{"formula": "Pb2CdS3", "sg": "Immm", "xc": "SevenNet-l3i5 (machine-learned potential)", "volume [Å³/atom]": 24.9}
{"formula": "Sr4Ni3PdIn4", "sg": "Pm", "xc": "SevenNet-l3i5 (machine-learned potential)", "volume [Å³/atom]": 24.4}
{"formula": "Ti3IrCo2", "sg": "P-3m1", "xc": "DFT-PBEsol", "volume [Å³/atom]": 13.5}
{"formula": "Cd3MgS3Se", "sg": "Pmm2", "xc": "PET-OMAD-S (machine-learned potential)", "volume [Å³/atom]": 25.0}
{"formula": "Zn2Ta3NbN8", "sg": "R-3m", "xc": "DFT-r2SCAN", "volume [Å³/atom]": 11.8}
{"formula": "In2AlF6", "sg": "C2/m", "xc": "DFT-r2SCAN", "volume [Å³/atom]": 13.8}
{"formula": "Li3PO4 (lithium orthophosphate)", "sg": "I-42m", "xc": "DFT (LDA)", "volume [Å³/atom]": 9.3, "measured": "Li3PO4 (Pnma): volume = 9.93 Å³/atom (diffraction)"}
{"formula": "CuZnAs", "sg": "F-43m", "xc": "r²SCAN+rVV10", "volume [Å³/atom]": 15.7}